{"formula": "Sr2MgWO6", "sg": "Fm-3m", "case": "+2.4% biaxial strain in the (001) plane", "xc": "r2SCAN", "calculated smallest direct gap [eV]": 3.238, "expt.": "unstrained Sr2MgWO6 (I4/m): optical gap 3.6 eV (at room temperature, from the onset of optical absorption)"}
{"formula": "Al6CuAuHf4", "sg": "C2/m", "case": "(001) plane strained biaxially by +0.5%", "xc": "LDA", "DOS near EF (about ±0.4 eV) [states/eV per atom]": 0.655}
{"formula": "Ge3Si3N8", "sg": "P-6", "xc": "PBEsol", "static k value": 9.2}
{"formula": "Al3PtLa", "sg": "I4mm", "xc": "PET-MAD-S 1.6 (machine-learned potential)", "mean atomic volume [Å³/atom]": 20.4}
{"formula": "V4BaCs2O12", "sg": "P4/mmm", "xc": "PBE0", "calculated VBM–CBM gap [eV]": 5.01}
{"formula": "PbGeCSi", "sg": "Pm", "case": "(001) plane strained biaxially by +1.5%", "xc": "PBEsol", "longest Ge bond length in the first coordination shell [Å]": 2.501, "strain component in the direction normal to (001) [%]": -0.554}
{"formula": "CuAu-ordered InGaSb2", "sg": "P-4m2", "case": "+2% uniaxial strain along [110]", "xc": "PBEsol", "average lateral strain [%]": -0.666}
{"formula": "AgBP2S6", "case": "sheet, +0.75% biaxial strain in its plane", "xc": "MACE-MPA-0 (machine-learned potential)", "strain energy per atom [meV per atom]": 0.811, "mean normal membrane stress (tension positive) [N/m]": 0.510}
{"formula": "Co2WMoO8", "sg": "P2", "case": "-3.6% uniaxial strain along [100], other dimensions held", "xc": "PBE", "average nearest-neighbour interatomic distance [Å]": 1.884, "shortest bond length from Mo to its first coordination sphere [Å]": 1.799, "longest Mo bond length in the first coordination shell [Å]": 2.138}
{"formula": "CdSnO2", "sg": "Cm", "xc": "HSE06@PBE", "calculated smallest direct gap [eV]": 2.114}
{"formula": "AlAgPtRu", "sg": "F-43m", "xc": "PET-OMat-S (machine-learned potential)", "min. optical phonon freq. at Γ (imag. as negative) [cm-1]": 126.3}
{"formula": "TaMg2FeO6", "sg": "Fm-3m", "xc": "LDA", "magnetization M [μB per atom]": 0.10}
{"formula": "ordered Ta0.5Nb0.5N", "sg": "Amm2", "case": "[100] axis strained by +1%, remaining dimensions unchanged", "xc": "PBE", "DOS near EF (about ±0.4 eV) [states/eV per atom]": 0.182, "strain energy per atom [meV per atom]": 1.912, "uniaxial tensile stress (negative in compression) [GPa]": 6.151}
{"formula": "MoSSe", "sg": "P-6m2", "case": "-1% uniaxial strain along [11-20]", "xc": "r²SCAN+rVV10", "reciprocal of the direction-averaged inverse hole effective mass [m_0]": 0.760}
{"formula": "W3Nb", "sg": "P2/m", "xc": "SevenNet-0 (machine-learned potential)", "min. optical phonon freq. at Γ (imag. as negative) [cm-1]": 71.12}
{"formula": "ordered ZnSn0.5Ge0.5N2", "sg": "Pc", "case": "uniaxial strain ∥ [001]: +1.5%", "xc": "PBE", "strain energy per atom [meV per atom]": 1.790, "uniaxial tensile stress (negative in compression) [GPa]": 3.083}
{"formula": "SnAl2MgO6", "sg": "R32", "xc": "LDA", "reciprocal of the direction-averaged inverse hole effective mass [m_0]": 0.683}
{"formula": "Al2Ga3N2As3", "sg": "R3m", "xc": "MACE-MPA-0 (machine-learned potential)", "incompressibility [GPa]": 85}
{"formula": "TiO2", "sg": "P4_2/nmc", "xc": "PET-MAD-S 1.6 (machine-learned potential)", "mean atomic volume [Å³/atom]": 9.9, "expt.": "TiO2 (P42/mnm): volume 10.40 Å³/atom (diffraction)"}
{"formula": "LiHZnP2O7", "sg": "P-1", "xc": "MACE-MPA-0 (machine-learned potential)", "E_f [eV/atom]": -2.14}
{"formula": "Ir3TiO8", "sg": "C2/m", "case": "uniaxial strain ∥ [010]: +1.2%", "xc": "PBEsol", "longest O bond length in the first coordination shell [Å]": 2.018, "average lateral strain [%]": -0.469}
{"formula": "HfGe2SiO8", "sg": "Cmm2", "xc": "PBE", "remark": "doubtful: it includes the strain energy of another functional's geometry", "E_f [eV/atom]": -2.23}
{"formula": "willemite-II Si3N4", "sg": "I-43d", "xc": "RPBE", "calculated VBM–CBM gap [eV]": 4.11, "expt.": "Si3N4 (amorphous): band gap 5.0 eV (approximate value)"}
{"formula": "8H-SiC", "sg": "P63mc", "case": "+2% biaxial strain in the (0001) plane", "xc": "BLYP", "strain energy per atom [meV per atom]": 13.54, "direction-averaged in-plane stress σip (positive for tension) [GPa]": 9.918}